First-principles data

Within RPBE, sodium nickelate (No. 194) is found to have an electronic density of states near the Fermi level (within about 0.2 eV) of 0.469 states/eV per atom, a spin polarization ratio near the Fermi energy of 97.74 % and a max. atomic spin moment m_s of 0.770 μB. As measured, NaNiO2 (monoclinic Jahn-Teller distorted layered structure, C2/m) has an ordered moment of 1 μB (powder, for Ni, neutron diffraction).